normal spinel magnesium aluminate / SG4 / volume: 9.5 Å³/atom; vs experiment: volume 9.87 Å³/atom (diffraction)
SnIn3AuSb in Pmm2 / r2SCAN / lattice constant a: 4.704 Å / lattice constant b: 4.781 Å
SnPdSe3 in C2/m, Ga dopant on a Pd site (Ga(Pd)), site fraction 1/6 / CAM-B3LYP (remark: doubtful) / theoretical widest gap near the Fermi level: 3.194 eV
AlAuNb in P-6m2, neutral vacant Nb site (Va(Nb)), 36-atom supercell, elemental reference states / PBEsol / defect formation energy: 1.17 eV
MnSc2S4 in I41/amd / PBEsol (remark: not the ground state) / largest spin moment on one atom: 4.098 μB; vs experiment: MnSc2S4 (cubic spinel, Fd-3m): ordered moment 5.27 μB (single crystal, for Mn, 1.38 K, single-crystal neutron diffraction refinement)
PVS4 in P-1, neutral vacant vanadium site (Va(V)), 36 atoms per supercell / HSE06+D3(BJ) (remark: doubtful: the cells may be in different spin or electronic states, so their differences needn't come from the stated change) / net spin moment of the cell: 0.999 μB / largest spin moment on one atom: 1.446 μB
Co2GaAl in Fm-3m, (110) surface, 4.0 Å film / HSE06 / density of states within about 0.2 eV of the Fermi level: 0.253 states/eV per atom / spin polarisation near the Fermi level: 8.06 % / largest spin moment on one atom: 1.728 μB
Rh5Sn3 in Cmmm, In substituting for Sn (8-fold site), 1 in 12 / r²SCAN+SOC (remark: doubtful: it includes the strain energy of another functional's geometry) / substitution energy: 0.21 eV
cobalt(II) fluorosulfate in P-3, free-standing 2D crystal, 2-layer-thick film / r2SCAN / mean electron mass: 6.89 m_e
Ba4LaRu3O12 in C2/m, Mn substituting for Ru (site 1 of 2), 1 in 6 / r2SCAN / substitution energy: -2.92 eV
NiCo3Ti2Si2Ge2 in C2 / HSE06 / volume: 13.0 Å³/atom
LaPt5Sb in P-1, neutral Sb-on-Pt antisite (site 1 of 5), 42-atom cell / r²SCAN+rVV10 / density of states within about 0.4 eV of the Fermi level: 0.404 states/eV per atom
Pt3MnO6 in Cmmm, neutral vacant O site (Va(O)) (4-fold site), 30 atoms per supercell / HSE06 (remark: not the ground state) / theoretical widest gap near the Fermi level: 0.275 eV / theoretical gap between filled and empty levels: 0.275 eV / net spin moment of the cell: 13 μB / largest spin moment on one atom: 4.572 μB
Mg2Ti3AlS8 in R-3m, neutral S vacancy (next to 1 Al, 1 Mg and 2 Ti), 28-atom cell / r2SCAN / density of states within about 0.4 eV of the Fermi level: 0.326 states/eV per atom / spin polarisation near the Fermi level: 78.54 % / net spin moment of the cell: 7.992 μB / largest spin moment on one atom: 1.100 μB
Ba2GeNAs in P21/m / PET-MAD-S 1.6 (machine-learned potential) / bulk modulus: 44 GPa
Pt14CoV in P4/mmm / r2SCAN / lattice constant a: 5.497 Å / lattice constant c: 7.914 Å